Computed values

Crystal  Symmetry  System  Method  Volume in RPBE [Å³ per atom]  Formation energy in RPBE [eV per atom]  experiment
CsBiHf₂O₆  Pmc2₁  compare: mixture  RPBE  17.41  -2.409  -
PdBi₂  Pnnm  compare: structure  RPBE  28.24  -0.187  PdBi2 (I4/mmm): volume = 24.46 Å³/atom (diffraction)